Computed values

Cu2MoO6 [C2]; r²SCAN; atomic volume: 14 Å^3/atom
lithium molybdenum sulfide LiMoS₂ [P-1]; r2SCANh; atomic volume: 15 Å^3/atom; vs experiment: volume = 15.02 Å³/atom (diffraction)
Co₃Ni₄Cu intermetallic [R-3m]; r²SCAN; atomic volume: 11 Å^3/atom
lanthanum nickel tin sulfide La₂NiSnS₆ [P2₁/c]; r2SCAN+rVV10; atomic volume: 21 Å^3/atom
MnCo₂Ga₈ intermetallic [Cmmm]; r²SCAN; atomic volume: 16 Å^3/atom
copper scandium oxide CuSc₃O₆ [P-1]; r²SCAN; atomic volume: 11 Å^3/atom
lithium aluminum vanadium sulfide Li₂AlV₃S₈ [C2/m]; r²SCAN; atomic volume: 18 Å^3/atom
TaGe9 [I-4]; r²SCAN; atomic volume: 24 Å^3/atom
FeScGeSe₅ [Cmc2₁]; r2SCAN+rVV10; atomic volume: 25 Å^3/atom
CoNiIr3In2 [P1]; r²SCAN; atomic volume: 16 Å^3/atom
Ba₂Mn₂NiZn₄Ge₃As₂ [I4/mmm]; r²SCAN; atomic volume: 20 Å^3/atom
LiGaSi2As4 [I-4]; r²SCAN; atomic volume: 22 Å^3/atom
iron indium hafnium oxide FeInHf₂O₆ [Ibca]; r2SCAN+U; atomic volume: 13 Å^3/atom
yttrium scandium zirconium oxide YScZrO₅ [Cmc2₁]; r²SCAN; atomic volume: 15 Å^3/atom
strontium titanium hydride SrTi₂H₆ [Cmcm]; r²SCAN; atomic volume: 15 Å^3/atom
magnesium scandium tantalum sulfide MgSc₂TaS₆ [P-1]; r2SCAN+rVV10; atomic volume: 20 Å^3/atom